Computed values

DFT-PBEsol predicts that Ba2AgAuP2 (P-6m2, No. 187) (remark: doubtful: it includes the strain energy of another functional's geometry) has a formation enthalpy of -0.83 eV/atom.

DFT-PBE predicts that In3NPAs (P3m1) has a formation enthalpy of 0.04 eV/atom.

DFT-PBEsol predicts that SrCd2O3 (Cmmm, No. 65) has a formation enthalpy of -1.46 eV/atom.

MACE-MPA-0 (machine-learned potential) predicts that PbMgO2 (P4/nmm, No. 129) (remark: doubtful: it relaxed to a cell whose proportions differ from the given one's by over 8%) has a formation enthalpy of -1.72 eV/atom.

PET-OMat-S (machine-learned potential) gives Pb3S2Te (Cmmm, No. 65) a formation enthalpy of -0.45 eV/atom.

Experiment gives TiMn2 (P63/mmc) a formation enthalpy of -87 kJ/mol (give or take 0.023, at 298 K, by drop calorimetry). DFT-PBEsol predicts that TiMn2 (P63/mmc) has a formation enthalpy of -0.33 eV/atom.

RPBE gives Y2MnCoPb2 (P-4m2) a formation enthalpy of -0.17 eV/atom.

DFT-PBE predicts that HoCo2Ge (Pnma, No. 62) has a formation enthalpy of -0.39 eV/atom.

DFT-PBE predicts that YB6 (Pm-3m) has a formation enthalpy of -0.41 eV/atom.

vdW-DF gives IrPtAl2 (P4/mmm, No. 123) (remark: doubtful: it includes the strain energy of another functional's geometry) a formation enthalpy of -0.91 eV/atom.

DFT-PBE predicts that V3C2 (Pnma) has a formation enthalpy of -0.51 eV/atom.

DFT-PBEsol gives Cd6S5Se (P-3m1, No. 164) a formation enthalpy of -0.55 eV/atom.

PET-MAD-S 1.6 (machine-learned potential) predicts that Ca2InN (Cmcm, No. 63) has a formation enthalpy of -0.84 eV/atom.

DFT-PBE gives Ag2PdBr4 (P4/mmm) a formation enthalpy of -0.32 eV/atom.

DFT (r2SCAN) predicts that layered antiperovskite Na4OI2 (remark: doubtful: it includes the strain energy of another functional's geometry) has a formation enthalpy of -1.55 eV/atom.

r2SCAN+SOC predicts that Cd4SnS3Te2 (I4mm, No. 107) (remark: doubtful: it includes the strain energy of another functional's geometry) has a formation enthalpy of -0.49 eV/atom.

DFT-PBE predicts that InAlNSb (R3m) has a formation enthalpy of 0.02 eV/atom.

Experimentally, SiC (phase not stated) has a formation enthalpy of -15 kcal/mol (298 K). revTPSS predicts that B1 silicon carbide (remark: doubtful: it includes the strain energy of another functional's geometry) has a formation enthalpy of 0.26 eV/atom.

AM05 gives TiPb2S4Se2 (P-3m1, No. 164) (remark: doubtful: it includes the strain energy of another functional's geometry) a formation enthalpy of -0.37 eV/atom.

DFT-PBEsol predicts that lanthanum lutetium oxide (LaLuO3) (P2_1/m, No. 11) has a formation enthalpy of -3.62 eV/atom.

DFT-PBE gives Cd2MnZnTe4 (Cm, No. 8) a formation enthalpy of -0.36 eV/atom.

PET-OMat-S (machine-learned potential) predicts that GaBN2 (P3m1, No. 156) has a formation enthalpy of -0.46 eV/atom.

DFT-PBEsol predicts that TiNbWN3 (P3m1, No. 156) has a formation enthalpy of -1.08 eV/atom.

DFT-PBEsol predicts that AlSbP2F2 (P2/m, No. 10) has a formation enthalpy of -1.03 eV/atom.

DFT-PBE gives CrMnCl6 (R3, No. 146) (remark: doubtful: it includes the strain energy of another functional's geometry) a formation enthalpy of -1.17 eV/atom.

DFT-PBEsol gives WNbCuAl5 (P4/mmm, No. 123) (remark: doubtful: it includes the strain energy of another functional's geometry) a formation enthalpy of -0.18 eV/atom.

PBE+U predicts that Na3Cr6O13 (C2/m, No. 12) has a formation enthalpy of -2.00 eV/atom.

DFT-PBE gives Pb3HfTi2O9 (Pm, No. 6) a formation enthalpy of -2.53 eV/atom.

DFT (r2SCAN) gives YTiGe (P4/nmm, No. 129) (remark: doubtful: it includes the strain energy of another functional's geometry) a formation enthalpy of -0.78 eV/atom.

SevenNet-0 (machine-learned potential) gives Sc2InGaO6 (Cm) a formation enthalpy of -2.60 eV/atom.

MACE-MPA-0 (machine-learned potential) gives NbTiSi2 (Cmmm) a formation enthalpy of -0.43 eV/atom.

SevenNet-0 (machine-learned potential) gives NaLaZr2O6 (Amm2, No. 38) a formation enthalpy of -3.13 eV/atom.